Calculations on t-HfO$_2$ (+0.5% strain applied along the [001] axis) with PET-OMat-S (machine-learned potential) yield a volume of 11.3 Å³ per atom. Measurements on unstrained HfO2 (P21/c) find a volume of 11.53 Å³/atom (diffraction).
Calculations on AlBN2 [R3m] (+1% biaxial strain in the (0001) plane) with HSE06@PBE yield a computed band gap of 4.57 eV.
Calculations on Hf2SnSiO8 [I-4m2] with LAK (remark: doubtful: it includes the strain energy of another functional's geometry) yield a formation energy of -3.09 eV per atom.
With DFT (PBEsol), we obtain for Li$_2$Cd$_2$NP [R3m, No. 160] a formation energy of -0.18 eV per atom.